Simulation summary

SevenNet-0 (machine-learned potential) gives NaInO2 [R-3m] an atomic volume of 12.9 Å³/atom.
r²SCAN predicts that HfTaN2 [P-6m2] (on the lattice of HfMoN2) (remark: without LO-TO splitting) has a top zone-centre optical mode of 669 cm⁻¹.
LDA predicts that ordered Mg0.5Hg0.5S [P-4m2, No. 115] has a bulk modulus B0 of 64 GPa.
LDA predicts that NiAs-type VP [P63/mmc] has an average DOS within approximately ±0.2 eV of the Fermi level of 0.602 states/eV per atom and an average electron speed at the Fermi level of 2.426 10⁵ m/s.
vdW-DF-cx gives ScBO3 [R-3c, No. 167] (constrained to the LuBO3 lattice) an electron band mass of 1.76 m₀.
GGA-PBEsol predicts that Al3Ag [P4/mmm, No. 123] (constrained to the Ru3Ag lattice) has a basal-plane resistivity due to electron-phonon scattering at 300 K of 2.679 micro-ohm cm, a phonon-limited resistivity along the c axis at 300 K of 4.539 micro-ohm cm, an electron-phonon coupling parameter of 0.256 and a mean free path of electrons at 300 K of 26.28 nm.
GGA-PBEsol gives NbTaMo [I4mm, No. 107] an atomic volume of 16.7 Å³/atom.
GFN1-xTB (tight binding) predicts that 6H-SiC [P6_3mc, No. 186] (+0.8% [0001] uniaxial strain) has an atomic volume of 11.3 Å³/atom. As measured, unstrained SiC (6-layer polytype, P63mc) has a volume of 10.36 Å³/atom (diffraction).
r²SCAN gives beta-Mg2Si a computed Eg (direct) of 2.485 eV. In the lab, it shows a smallest direct gap of 2.27 eV (antifluorite, E0 transition at k = 0, tentative assignment, electroreflectance).
r²SCAN gives TaWSi [P3m1] (on the lattice of TaNbSi) an average DOS within approximately ±0.2 eV of the Fermi level of 0.495 states/eV per atom, an average electron speed at the Fermi level of 6.161 10⁵ m/s, a Drude ħω_p (rms average over x, y and z) of 5.527 eV, a Drude plasma frequency for light polarized in the basal plane of 5.510 eV, a bare c-axis plasma frequency ωp,c of 5.560 eV and an orientation-averaged ρλ product of 10.74 10⁻¹⁶ Ω m².
PBE+D3(BJ) gives CdCl2 [R-3m, No. 166] (+2.4% [11-20] uniaxial strain, lateral dimensions fixed) (remark: without LO-TO splitting) a top zone-centre optical mode of 219 cm⁻¹.
PET-OMAD-S (machine-learned potential) predicts that ordered Al0.5Ga0.5F3 [R-3, No. 148] has a polycrystalline transverse sound velocity of 3.646 km s⁻¹ and a ΘD (elastic) of 522.9 K.
GGA-PBE predicts that γ-ZrH [P4_2/mmc, No. 131] ([001]–[100] shear strain: +0.75%) has an average DOS within approximately ±0.2 eV of the Fermi level of 0.541 states/eV per atom, an average electron speed at the Fermi level of 3.114 10⁵ m/s, a Drude ħω_p (rms average over x, y and z) of 3.973 eV, an orientation-averaged ρλ product of 12.97 10⁻¹⁶ Ω m², a strain energy of 0.108 meV atom⁻¹ and a stress in shear of 0.359 GPa.
GGA-PBEsol predicts that Ga4PAsSb2 [I-42m, No. 121] has a formation energy from the elements of -0.19 eV/atom.
r²SCAN gives B11 TiCu (+3% (001) biaxial strain) an atomic volume of 14.5 Å³/atom. In experiments on unstrained TiCu (P4/nmm), the volume is 14.22 Å³/atom (diffraction).
revPBE+D3(BJ) predicts that BaZn [Pm-3m, No. 221] (constrained to the BaCd lattice) has an average DOS within approximately ±0.2 eV of the Fermi level of 0.792 states/eV per atom and an average electron speed at the Fermi level of 5.789 10⁵ m/s.
r²SCAN predicts that SbIn [Pm-3m] (on the lattice of RhIn) has an electron-phonon coupling parameter of 0.508 and a mean free path of electrons at 300 K of 16.86 nm.
r²SCAN gives HgMgBi [P4/nmm, No. 129] a ρ_calc of 9.130 g/cc, an average nearest-neighbor distance of 3.063 Å, a cell length a of 4.681 Å, a c lattice constant of 7.203 Å and a mean Hg-site bond distance (CN = 9) of 3.182 Å.
r²SCAN predicts that TaSiGe2 [R-3m, No. 166] has an average DOS within approximately ±0.2 eV of the Fermi level of 0.382 states/eV per atom, an average electron speed at the Fermi level of 6.393 10⁵ m/s, a Drude ħω_p (rms average over x, y and z) of 5.852 eV, a Drude plasma frequency for light polarized in the basal plane of 5.867 eV, a bare c-axis plasma frequency ωp,c of 5.822 eV and an orientation-averaged ρλ product of 12.54 10⁻¹⁶ Ω m².
GGA-PBE gives AgCuAl [F-43m, No. 216] a computed energy band gap of 0.00 eV.
GGA-PBEsol predicts that CaGe2 [R-3m, No. 166] (constrained to the CaSi2 lattice) has a basal-plane resistivity due to electron-phonon scattering at 300 K of 52.26 micro-ohm cm, a phonon-limited resistivity along the c axis at 300 K of 26.75 micro-ohm cm, an electron-phonon coupling parameter of 0.180 and a mean free path of electrons at 300 K of 12.61 nm.
optB88-vdW gives L12 ScAl3 an average DOS within approximately ±0.2 eV of the Fermi level of 0.332 states/eV per atom and an average electron speed at the Fermi level of 7.076 10⁵ m/s.
PET-OMAD-S (machine-learned potential) predicts that MgAgAs-type ScAuSn (remark: without LO-TO splitting) has a top zone-centre optical mode of 210 cm⁻¹.
EAM (force field) gives TaMo2 [P-3m1] (remark: without LO-TO splitting) a top zone-centre optical mode of 234 cm⁻¹.
GGA-PBEsol gives InAl2P3 [I-4m2, No. 119] a ρ_calc of 3.296 g/cc, an average nearest-neighbor distance of 2.401 Å, a cell length a of 3.963 Å, a c lattice constant of 16.79 Å and a mean P-site bond distance (CN = 4) of 2.427 Å.
Vashishta (force field) gives zinc-blende InP [F-43m] (-2% uniaxial strain along [111]) an atomic volume of 25.0 Å³/atom. When unstrained InP (F-43m) is measured, the volume is 25.41 Å³/atom (diffraction).
LDA gives vacancy-ordered double perovskite Cs2SnCl6 a computed energy band gap of 2.47 eV. Experiment gives it a band gap of 3.9 eV (vacancy-ordered double perovskite).
PET-MAD-S 1.6 (machine-learned potential) gives LaRh3B2 [P6/mmm, No. 191] an atomic volume of 13.6 Å³/atom. Experiment gives it a volume of 13.63 Å³/atom (diffraction).
r²SCAN gives TiSi3C4 [P-4m2, No. 115] an atomic volume of 11.1 Å³/atom.
GFN1-xTB (tight binding) gives cubic BAs [F-43m] (at 2.5 GPa) a direction-averaged hole mass mh (harmonic mean) of 0.203 m₀.
MACE-MPA-0 (machine-learned potential) predicts that BaCO3 [R3m, No. 160] has an atomic volume of 16.1 Å³/atom. As measured, BaCO3 (Pnma) has a volume of 15.19 Å³/atom (diffraction).
LDA gives cubic Ca3PCl3 (-1.5% (001) biaxial strain) a strain energy of 4.628 meV atom⁻¹ and an average in-plane stress (σxx + σyy)/2 (tensile > 0) of -2.088 GPa.